First-principles data

- monoclinic C5Nb6: PBEsol D(E) averaged from about 0.4 eV below to about 0.4 eV above E_F 0.340 states/eV per atom
- Fe2Ni5Pt (Pmm2, orthorhombic): vdW-DF-C09 D(E) averaged from about 0.4 eV below to about 0.4 eV above E_F 0.893 states/eV per atom, spin polarization around the Fermi energy -54.16 %, maximum atom-resolved spin moment 2.868 μB
- AlC2Mo3 (P63/mmc, hexagonal): r2SCAN+rVV10 D(E) averaged from about 0.4 eV below to about 0.4 eV above E_F 0.688 states/eV per atom
- Ba2CuB6O12 (R-3): rev-vdW-DF2 (remark: doubtful) D(E) averaged from about 0.4 eV below to about 0.4 eV above E_F 0.135 states/eV per atom, spin polarization around the Fermi energy -94.37 %
- GePd2 (Pnma, orthorhombic): PBE D(E) averaged from about 0.4 eV below to about 0.4 eV above E_F 0.238 states/eV per atom
- HfRe2 (P63/mmc, hexagonal), +0.75% (0001) biaxial strain: PBEsol D(E) averaged from about 0.4 eV below to about 0.4 eV above E_F 0.864 states/eV per atom, E_strain 2.523 meV/atom, mean in-plane stress σ_∥ (positive = tensile) 3.185 GPa
- Fe2MnNi9 (Cmmm, orthorhombic): PBE D(E) averaged from about 0.4 eV below to about 0.4 eV above E_F 0.802 states/eV per atom, spin polarization around the Fermi energy -39.73 %, maximum atom-resolved spin moment 3.268 μB
- Hf2NbO8W (Pm, monoclinic): PBEsol D(E) averaged from about 0.4 eV below to about 0.4 eV above E_F 0.368 states/eV per atom
- Hf2N7Ta5 (C2/m, monoclinic), same cell size and shape as Hf2Ru5N7: PBE D(E) averaged from about 0.4 eV below to about 0.4 eV above E_F 0.352 states/eV per atom
- Hf5TaN6 (Amm2): PBE D(E) averaged from about 0.4 eV below to about 0.4 eV above E_F 0.283 states/eV per atom
- N2NbTa (P3m1, trigonal), uniaxial strain ∥ [11-20]: +2%: PBEsol D(E) averaged from about 0.4 eV below to about 0.4 eV above E_F 0.198 states/eV per atom, E_strain 6.870 meV/atom, uniaxial stress (tension positive) 10.45 GPa
- C4Ta3V (P21/m, monoclinic), -1% (001) biaxial strain: PBE D(E) averaged from about 0.4 eV below to about 0.4 eV above E_F 0.372 states/eV per atom
- Pt2Si2VZr (Pmn21, orthorhombic), non-spin-polarized: PBE D(E) averaged from about 0.4 eV below to about 0.4 eV above E_F 0.627 states/eV per atom, energy difference E − E_FM (reference initialized as FM) 91.83 meV per V atom
- AgAu2In3Sn6 (Cm, monoclinic): vdW-DF-cx D(E) averaged from about 0.4 eV below to about 0.4 eV above E_F 0.414 states/eV per atom
- NiSi (P4/mmm, tetragonal): vdW-DF-cx D(E) averaged from about 0.4 eV below to about 0.4 eV above E_F 0.344 states/eV per atom
- O4TaV (Cmmm, orthorhombic), AFM, alternating (001) planes: PBE (remark: doubtful) D(E) averaged from about 0.4 eV below to about 0.4 eV above E_F 0.648 states/eV per atom
- S4Se4W3Zr (P-6m2, hexagonal), -1.2% (0001) biaxial strain: optB88-vdW D(E) averaged from about 0.4 eV below to about 0.4 eV above E_F 0.244 states/eV per atom, E_strain 3.432 meV/atom, mean in-plane stress σ_∥ (positive = tensile) -2.272 GPa
- C3Nb4Si MAX phase, uniaxially strained by -3% along [0001], zero transverse strain: PBE (remark: doubtful) D(E) averaged from about 0.4 eV below to about 0.4 eV above E_F 0.350 states/eV per atom
- half-Heusler BiLuPt (F-43m, cubic): PBEsol D(E) averaged from about 0.4 eV below to about 0.4 eV above E_F 0.087 states/eV per atom
- C6Nb3Ta2Ti (Pm, monoclinic), uniaxial strain ∥ [010]: -1.2%: LDA D(E) averaged from about 0.4 eV below to about 0.4 eV above E_F 0.339 states/eV per atom
- MgMn6Sn6 (P6/mmm), spins alternating (0001) planes: PBE D(E) averaged from about 0.4 eV below to about 0.4 eV above E_F 0.736 states/eV per atom, maximum atom-resolved spin moment 2.512 μB, energy difference ΔE with respect to the ferromagnetically initialised state 28.87 meV per Mn atom; vs experimental value: MgMn6Sn6 (P6/mmm): ordered moment = 2.32 μB (powder, for Mn, 2 K, neutron diffraction)
- MoNb2Se8W (Pmm2, orthorhombic): r²SCAN (remark: doubtful) D(E) averaged from about 0.4 eV below to about 0.4 eV above E_F 0.453 states/eV per atom
- HfN4Zr3 (P-3m1, trigonal), pressure: 8 GPa: r2SCAN+rVV10 D(E) averaged from about 0.4 eV below to about 0.4 eV above E_F 0.242 states/eV per atom
- Hf2Sb2SeTe (P21/m, monoclinic), pressure: 3 GPa: TPSS D(E) averaged from about 0.4 eV below to about 0.4 eV above E_F 0.443 states/eV per atom
- Chevrel phase InMo6S8, -2.25% (0001) biaxial strain: GFN1-xTB (tight binding) D(E) averaged from about 0.4 eV below to about 0.4 eV above E_F 0.671 states/eV per atom, E_strain 9.069 meV/atom, mean in-plane stress σ_∥ (positive = tensile) -4.068 GPa
- Si4TiZr (C2/m, monoclinic), -0.5% (010) biaxial strain: PBEsol D(E) averaged from about 0.4 eV below to about 0.4 eV above E_F 0.289 states/eV per atom, E_strain 0.602 meV/atom, mean in-plane stress σ_∥ (positive = tensile) -1.266 GPa
- delta-MoN (P63mc, hexagonal): optB88-vdW D(E) averaged from about 0.4 eV below to about 0.4 eV above E_F 0.409 states/eV per atom
- AsIn (Immm, orthorhombic): PBEsol D(E) averaged from about 0.4 eV below to about 0.4 eV above E_F 0.516 states/eV per atom
- Mo2ReS8Sn (P3m1, trigonal): PBE+D3(BJ) D(E) averaged from about 0.4 eV below to about 0.4 eV above E_F 0.263 states/eV per atom
- PtSTe (Cm, monoclinic), uniaxial strain ∥ [010]: +1.5%: PBEsol D(E) averaged from about 0.4 eV below to about 0.4 eV above E_F 0.302 states/eV per atom, E_strain 1.746 meV/atom, uniaxial stress (tension positive) 1.689 GPa
- Fe2Ni9Pt (P4/mmm, tetragonal): PBE D(E) averaged from about 0.4 eV below to about 0.4 eV above E_F 1.092 states/eV per atom, spin polarization around the Fermi energy -54.27 %, maximum atom-resolved spin moment 2.875 μB
- Mo3ReS6Se2 (Cm), +1.5% shear strain between [100] and [010]: GFN1-xTB (tight binding) D(E) averaged from about 0.4 eV below to about 0.4 eV above E_F 0.237 states/eV per atom